Simulation summary

Calculations on Mg$_2$HgS$_2$Se (Cm) with PBE (remark: doubtful) yield a hole effective mass (harmonic mean over directions) of 0.461 m_0. Calculations on MgZn$_2$O$_3$ (P3m1) with RPBE (remark: doubtful) yield a hole effective mass (harmonic mean over directions) of 0.654 m_0. With mBJ, we obtain for ordered Cs$_{0.75}$Li$_{0.25}$Ge (Pnma) a hole effective mass (harmonic mean over directions) of 0.958 m_0. Calculations on ordered PbHf$_{0.5}$Ti$_{0.5}$O$_3$ (P4mm) with r²SCAN yield a hole effective mass (harmonic mean over directions) of 0.534 m_0. Calculations on ordered Hf$_{0.75}$Zr$_{0.25}$O$_2$ (I$\bar{4}$2m) (uniaxially strained by -2% along [001]) with PW91 (remark: doubtful) yield a hole effective mass (harmonic mean over directions) of 2.041 m_0. With GLLB-SC, we obtain for Na2GeO3 (Cmc21) (-1.5% biaxial strain in the (001) plane) (remark: doubtful) a hole effective mass (harmonic mean over directions) of 4.174 m_0. With PBEsol, we obtain for GaAl$_2$As$_3$ (Imm2) (at 4.5 gigapascals) a hole effective mass (harmonic mean over directions) of 0.209 m_0. With LDA, we obtain for InAlMgO4 (R3m) (+1.5% shear strain between [11-20] and [0001]) (remark: doubtful) a hole effective mass (harmonic mean over directions) of 2.314 m_0. With PW91, we obtain for barium titanium trisulfide (BaTiS$_3$) (P3m1) a hole effective mass (harmonic mean over directions) of 0.988 m_0. Calculations on β-K$_2$Hg$_3$Sn$_2$S$_8$ with r2SCAN+D3(BJ) yield a hole effective mass (harmonic mean over directions) of 0.888 m_0. With mBJ, we obtain for ZrGeSiO$_6$ (P2) (remark: doubtful) a hole effective mass (harmonic mean over directions) of 3.972 m_0. Experiment gives unstrained CaMg2Bi2 (P-3m1) a hole mass of 0.46 m_e (single crystal, density-of-states mass from room-temperature Seebeck and Hall data). Calculations on CaMg$_2$Bi$_2$ (P$\bar{3}$m1) (biaxially strained by +1% in the (0001) plane, cell otherwise fixed) with PBEsol yield a hole effective mass (harmonic mean over directions) of 0.077 m_0, a ΔE vs. the undeformed cell of 1.713 meV/atom and a half-trace of the in-plane stress tensor (compression negative) of 0.945 GPa. Calculations on cubic barium metatitanate (Pm$\bar{3}$m) (ε = +4.5% along [001], all other strain components zero) with PBE (remark: doubtful) yield a hole effective mass (harmonic mean over directions) of 1.200 m_0. With r²SCAN, we obtain for KYSn2O6 (Amm2) (at 7.5 GPa) a hole effective mass (harmonic mean over directions) of 1.547 m_0. Calculations on Al$_2$B$_4$N$_5$P (P3m1) with rev-vdW-DF2 (remark: doubtful: the gap is so narrow that the bands may be inverted) yield a hole effective mass (harmonic mean over directions) of 2.212 m_0. With optB88-vdW, we obtain for Li$_5$AgO$_2$S (P4/mmm) (uniaxially strained by +1.5% along [100]) (remark: doubtful) a hole effective mass (harmonic mean over directions) of 1.199 m_0. Calculations on ordered InGa$_{0.5}$Al$_{0.5}$S$_3$ (P$\bar{6}$m2) (at 1 gigapascals) with GLLB-SC yield a hole effective mass (harmonic mean over directions) of 1.169 m_0. When TiO2 (anatase, I41/amd) is measured, the hole mass is 0.8 m_e. Calculations on TiO2 (R-3m) with GLLB-SC (remark: doubtful) yield a hole effective mass (harmonic mean over directions) of 1.705 m_0. With PBEsol, we obtain for RbSn2P3O12 (R-3) (remark: doubtful) a hole effective mass (harmonic mean over directions) of 6.431 m_0. Calculations on ordered Sc$_{0.5}$In$_{0.25}$Al$_{0.25}$N (R3m) (under biaxial strain of +1% in the (0001) plane) with PBEsol yield a hole effective mass (harmonic mean over directions) of 0.608 m_0, a ΔE vs. the undeformed cell of 3.102 meV/atom and a half-trace of the in-plane stress tensor (compression negative) of 4.739 GPa. Calculations on BaSr2Cl6 (P-6) (-4.5% biaxial strain in the (0001) plane, other dimensions held) with PBEsol yield a hole effective mass (harmonic mean over directions) of 1.110 m_0, a ΔE vs. the undeformed cell of 38.34 meV/atom and a half-trace of the in-plane stress tensor (compression negative) of -5.794 GPa. With PBE, we obtain for ordered Ge$_{1.5}$Si$_{1.5}$N$_4$ (C2) (under biaxial strain of +2% in the (010) plane) (remark: doubtful) a hole effective mass (harmonic mean over directions) of 1.458 m_0 and a ΔE vs. the undeformed cell of 8.092 meV/atom. Calculations on ordered KTa$_{0.5}$Nb$_{0.5}$O$_3$ (R3m) with PBE (remark: doubtful) yield a hole effective mass (harmonic mean over directions) of 1.595 m_0. With PBE, we obtain for CaGa$_4$O$_7$ (C2/c) (biaxially strained by +2% in the (001) plane, cell otherwise fixed) (remark: doubtful) a hole effective mass (harmonic mean over directions) of 1.723 m_0.